Simulation summary

According to HSE06 hybrid DFT, HfSe₂ (space group R-3m) has a computed minimum direct band gap of 2.21 eV and a computed band gap with SOC of 0.95 eV. Experiment gives HfSe2 (1T octahedral layered, P-3m1) a band gap of 1.13 eV. Experiment gives HfSe2 (1T, P-3m1) a smallest direct gap of 2.02 eV (reflectivity).